{"formula": "FeSbAs", "sg": "Pmn2_1", "xc": "PBEsol", "calculated band gap [eV]": 0.00}
{"formula": "ordered NaAgBr1.5I0.5", "sg": "C2", "xc": "PBEsol", "calculated band gap [eV]": 2.16}
{"formula": "rutile lead(IV) oxide", "case": "+0.5% equibiaxial strain in (110)", "xc": "r2SCAN+SOC", "calculated band gap [eV]": 0.00, "experiment": "unstrained PbO2 (β, P42/mnm): optical gap = 1.7 eV"}
{"formula": "MgHgZnS3", "sg": "Imm2", "xc": "LDA", "calculated band gap [eV]": 1.06}
{"formula": "MgHgS2", "sg": "P3m1", "xc": "HSE12", "calculated band gap [eV]": 1.82}
{"formula": "ordered Ti0.5Zr0.5O2", "sg": "Pmc2_1", "xc": "HSE06", "calculated band gap [eV]": 4.33, "experiment": "Ti0.5Zr0.5O2 (alloy, Pbcn): band gap = 3.65 eV (diffuse reflectance at room temperature)"}
{"formula": "wurtzite MgTe", "sg": "P63mc", "case": "at 3 GPa", "xc": "sX-LDA", "calculated band gap [eV]": 3.40, "experiment": "MgTe (β, wurtzite, P63mc) at ambient pressure: band gap = 3.49 eV (direct)"}
{"formula": "BaAu2O2", "sg": "I41/amd", "xc": "PBEsol+U", "calculated band gap [eV]": 1.55}
{"formula": "MoRu2", "sg": "Cmcm", "xc": "HISS+SOC", "calculated band gap [eV]": 0.00}
{"formula": "ordered In0.6Ga0.2Al0.2As", "sg": "R3m", "case": "in the unit cell of In3GaAlP5", "xc": "PBEsol", "calculated band gap [eV]": 0.23}
{"formula": "RbBa2SbO", "sg": "P4/mmm", "xc": "PBEsol", "remark": "doubtful: the gap is so narrow that the bands may be crossed or inverted", "calculated band gap [eV]": 0.06}
{"formula": "VPd2Cu", "sg": "P4/mmm", "xc": "PBEsol+DMFT", "calculated band gap [eV]": 0.00}
{"formula": "Ba5Sb2OS", "sg": "P4/mmm", "xc": "TASK", "calculated band gap [eV]": 1.77}
{"formula": "Mg4NiGa", "sg": "I422", "xc": "HSE06", "calculated band gap [eV]": 0.00}
{"formula": "BaGaSi", "sg": "P-6m2", "xc": "PBEsol", "calculated band gap [eV]": 0.00}
{"formula": "BiTaO4", "sg": "Pnc2", "xc": "PBEsol", "calculated band gap [eV]": 3.20, "experiment": "BiTaO4 (P-1): band gap = 2.77 eV (powder, UV-visible diffuse reflectance)"}